formula & symmetry & system & experiment & method & remark & ω$_{max}$(Γ) [cm-1] \\
\hline
trigonal MgZn$_{2}$O$_{3}$ & P3m1, No. 156 & +4.5% (0001) biaxial strain & - & DFT (PBEsol) & without LO-TO splitting & 551 \\
rhombohedral Co$_{2}$NiIn$_{2}$ & R3m, No. 160 & using the Co$_{2}$NiAl$_{2}$ cell parameters & - & DFT (r2SCAN) & without LO-TO splitting & 331 \\
rhombohedral ordered In$_{0.6}$Ga$_{0.4}$P$_{0.4}$As$_{0.6}$ & R3m, No. 160 & - & - & DFT (r2SCAN) & without LO-TO splitting & 357 \\
orthorhombic ordered TlAuSe$_{1.5}$S$_{0.5}$ & Amm2, No. 38 & +2.4% axial strain in the [010] direction & - & DFT (PBEsol) & without LO-TO splitting & 305 \\
YCuAu2 & I4/mmm & - & - & DFT (PBEsol) & without LO-TO splitting & 180 \\
tetragonal Pt$_{2}$AgCu & P4mm, No. 99 & - & - & PET-OMAD-S (machine-learned potential) & without LO-TO splitting & 217 \\
BaW2S6 & C2/m & - & - & hybrid DFT (HSE06) & without LO-TO splitting & 436 \\
FrLuSe2 & R-3m & -0.8% biaxial strain in the (10-10) plane & - & DFT (PBEsol) & without LO-TO splitting & 168 \\
SrLaSi2 & Pmc21 & - & - & MACE-MPA-0 (machine-learned potential) & without LO-TO splitting & 284 \\
orthorhombic Se & Cmcm, No. 63 & - & Se (trigonal, P3121): highest zone-centre phonon = 29.5 meV (A1 mode, Raman) & PET-OMat-S+D3(BJ) (machine-learned potential) & without LO-TO splitting & 362 \\
tetragonal Pd$_{5}$Ni & P4/mmm, No. 123 & - & - & hybrid DFT (HSE06) & doubtful; without LO-TO splitting & 232 \\
tetragonal MnOsAl & P4/nmm, No. 129 & -2% axial strain in the [100] direction & - & DFT (PBEsol) & without LO-TO splitting & 358 \\
monoclinic ordered CaZnSe$_{0.5}$Te$_{1.5}$ & Cm, No. 8 & - & - & PET-MAD-S 1.6 (machine-learned potential) & without LO-TO splitting & 234 \\
orthorhombic Y$_{2}$HfN & Immm, No. 71 & - & - & PET-OMat-S (machine-learned potential) & without LO-TO splitting & 435 \\
In2AlGaP3As & Cm & +1% biaxial strain in the (010) plane & - & DFT (PBEsol) & without LO-TO splitting & 393 \\
tetragonal In$_{2}$SiO & I$\bar{4}$2d, No. 122 & - & - & DFT (PBEsol) & without LO-TO splitting & 356 \\
orthorhombic V$_{2}$Al & Cmcm, No. 63 & +2% (010) biaxial strain & - & hybrid DFT (HSE06) & without LO-TO splitting & 383 \\
monoclinic ZrSe$_{2}$ & C2/m, No. 12 & - & - & DFT (PBEsol) & without LO-TO splitting & 264 \\
rhombohedral Ba$_{2}$PdCu & R3m, No. 160 & - & - & optPBE-vdW & without LO-TO splitting & 152 \\
monoclinic SO$_{2}$ & P2$_{1}$, No. 4 & 6 GPa & SO2 (Aea2) at ambient pressure: highest zone-centre phonon = 1322 cm⁻¹ (infrared absorption) & rVV10 & without LO-TO splitting & 1201 \\
monoclinic CuNiGe$_{3}$O$_{8}$ & Cm, No. 8 & -2.25% (100) biaxial strain & - & hybrid DFT (HSE06) & without LO-TO splitting & 784 \\
CuLi & Pm-3m & on the lattice of PdLi & - & DFT (PBEsol) & without LO-TO splitting & 374 \\
tetragonal Sn$_{5}$C$_{3}$Ge$_{2}$ & I$\bar{4}$m2, No. 119 & - & - & PET-OMat-S (machine-learned potential) & without LO-TO splitting & 502 \\
trigonal ordered Mg$_{0.25}$Zn$_{0.75}$Se$_{0.5}$Te$_{0.5}$ & P3m1, No. 156 & 4 GPa & - & hybrid DFT (HSE06) & without LO-TO splitting & 335 \\